First-principles data

PBEsol+D3(BJ) run on ordered In₀.₅Ga₀.₅P₀.₂₅As₀.₇₅ [P3m1], at 6 GPa finished: volume per atom = 22 Å3/atom
vdW-DF3-opt2 run on 1T-TiSe2 [P-3m1], +2.4% uniaxial strain along [11-20] finished: volume per atom = 22 Å3/atom [measured: unstrained TiSe2 (P-3m1): volume = 21.60 Å³/atom (diffraction)]
LDA run on NiAg3 [I4/mmm] finished: volume per atom = 15 Å3/atom
PET-MAD-S 1.6 (machine-learned potential) run on In₂GaAsSb₂ [P-4m2], at 2 GPa finished: volume per atom = 30 Å3/atom
r2SCAN run on GaNbO₄ [F-43m] finished: volume per atom = 25 Å3/atom [measured: GaNbO4 (C2): volume = 12.59 Å³/atom (diffraction)]
r2SCAN run on Si₃C [R-3m] finished: volume per atom = 15 Å3/atom
HSE06 run on TiVW₂ [F-43m] finished: volume per atom = 15 Å3/atom
PBEsol run on L12 PdCu₃ [Pm-3m], at 3 GPa finished: volume per atom = 12 Å3/atom [measured: PdCu3 (Pm-3m) at ambient pressure: volume = 12.56 Å³/atom (diffraction)]
rev-vdW-DF2 run on N [C2/c], -2% uniaxial strain along [001] finished: volume per atom = 21 Å3/atom
PET-OMat-S (machine-learned potential) run on ordered Sn₀.₅Ge₀.₅ [P3m1], at 3 GPa finished: volume per atom = 28 Å3/atom
HSE06 run on Lu10PN [P2/m] finished: volume per atom = 27 Å3/atom
r2SCAN run on Ti₄W₃Al [Pmmm] finished: volume per atom = 16 Å3/atom
LDA run on MgCoB [P4/nmm] finished: volume per atom = 11 Å3/atom
GFN1-xTB (tight binding) run on rock-salt PbSe [Fm-3m], +1% biaxial strain in the (110) plane finished: volume per atom = 26 Å3/atom [measured: unstrained PbSe (Fm-3m): volume = 28.45 Å³/atom (120 K, diffraction)]
SOGGA11 run on TaRh₂B₄ [Immm], -0.75% uniaxial strain along [001] finished: volume per atom = 10 Å3/atom
HSE06 run on InGa₂BSb₄ [R3m] finished: volume per atom = 28 Å3/atom